With DFT-PBE, we obtain for rhombohedral Ti2Hf2C3N (space group R-3m, rhombohedral) (uniaxial strain ∥ [0001]: +3%, transverse dimensions constant) a density of states within about 0.2 eV of the Fermi level of 0.157 states/eV per atom, an energy relative to the unstrained cell of 14.74 meV/atom and a uniaxial stress, positive in tension of 13.93 GPa.
Calculations on monoclinic AlScYN3 (space group Cm, monoclinic) (+2% uniaxial deformation along [010]) with PET-OMAD-S (machine-learned potential) yield a volume of 11 Å³/atom.
With DFT (LDA), we obtain for wurtzite GaAs (space group P63mc) a volume of 22 Å³/atom. In the lab, GaAs (F-43m) shows a volume of 22.59 Å³/atom (diffraction).
Calculations on orthorhombic Ta2SrBaO6 (space group Amm2, orthorhombic) (uniaxial strain ∥ [100]: +2.4%, transverse dimensions constant) with DFT-PBE yield a uniaxial stress, positive in tension of 7.282 GPa.
With SevenNet-l3i5+D3(BJ) (machine-learned potential), we obtain for trigonal Sn2TiS3Se3 (space group P3m1, trigonal) (-0.8% uniaxial deformation along [1-100]) an energy relative to the unstrained cell of 0.411 meV/atom and a uniaxial stress, positive in tension of -0.729 GPa.
With PET-MAD-S 1.6 (machine-learned potential), we obtain for double perovskite AgRb2SbCl6 (under biaxial strain of -2.4% in the (111) plane) an energy relative to the unstrained cell of 3.720 meV/atom and a mean in-plane stress, positive in tension of -0.839 GPa.
With DFT-PBE, we obtain for trigonal ordered Ga0.5Al0.5N (space group P3m1, trigonal) an elastic Debye temperature of 729.2 K.
Calculations on rhombohedral SnCs4TeS3 (space group R3m, rhombohedral) with PW91 yield a calculated band gap of 1.9 eV.